As measured, TiTe (P63/mmc) at ambient pressure has a volume of 20.34 Å³/atom (diffraction). At the PET-OMAD-S (machine-learned potential) level, NiAs-type TiTe in P63/mmc (at 1.5 GPa) shows a volume of 20 Å³/atom.

At the HSE06 level, K2NaSnOF5 in I4mm shows a volume of 16 Å³/atom.

At the MACE-MPA-0 (machine-learned potential) level, Ba3Ga4Ge2 in C2/m (-1.5% biaxial strain in the (001) plane) shows a volume of 28 Å³/atom.

According to PBEsol, Sr5Ga5Sn in P-6m2 has a volume of 27 Å³/atom.

According to PBEsol, hexagonal Zr6HfSc in No. 187 has a volume of 22 Å³/atom.

According to HSE06, tetragonal CoIr4Hf5 in No. 123 (remark: not the ground state) has a volume of 17 Å³/atom.

According to HSE06, CdAl2O4 in Imma (+3% biaxial strain in the (001) plane) has a volume of 11 Å³/atom.

At the r²SCAN+D3(BJ) level, monoclinic BaAsTe2F in No. 12 shows a volume of 29 Å³/atom.